DFT results

DFT (LDA) gives TiIrPt2 (P4/mmm) an average volume per atom of 14.3 Å³/atom.

SevenNet-l3i5 (machine-learned potential) predicts that BaSnO₃ (barium stannate) (Cmcm) has an average volume per atom of 15.3 Å³/atom. Measurements on BaSnO3 (Pm-3m) find a volume of 13.87 Å³/atom (diffraction).

DFT-r2SCAN predicts that ordered HgSe₀.₅Te₀.₅ (P3m1) (at p = 0.5 GPa) has an average volume per atom of 32.2 Å³/atom.

DFT-HSE06 gives MgCdZn₅S₇ (R3m) an average volume per atom of 21.1 Å³/atom.

DFT-r2SCAN predicts that BaCuO₄ (P1̄) has an average volume per atom of 14.3 Å³/atom.

MS2 gives ScTe (scandium monotelluride) (P6₃/mmc) (at p = 3 GPa) an average volume per atom of 24.0 Å³/atom. Experiment gives ScTe (P63/mmc) at ambient pressure a volume of 24.71 Å³/atom (293 K, diffraction).

DFT (LDA) predicts that NbTiZnIn (P4mm) has an average volume per atom of 16.3 Å³/atom.

SevenNet-0 (machine-learned potential) gives V₃PdAu (Fmm2) an average volume per atom of 14.2 Å³/atom.

DFT-r2SCAN gives In₄AsBi₃ (R3m) an average volume per atom of 35.9 Å³/atom.

DFT-PBEsol predicts that D019 WCo3 (P63/mmc) (-3% uniaxial strain along [0001]) has an average volume per atom of 11.0 Å³/atom. Experiment gives unstrained WCo3 (P63/mmc) a volume of 11.69 Å³/atom (diffraction).

DFT-HSE06 predicts that RuN₂ (ruthenium dinitride) (Pnnm) (at p = 9 GPa) has an average volume per atom of 8.6 Å³/atom.

DFT-r2SCAN gives Ga₂AlP₃ (I4̄m2) (-0.75% equibiaxial strain in (001)) an average volume per atom of 20.1 Å³/atom.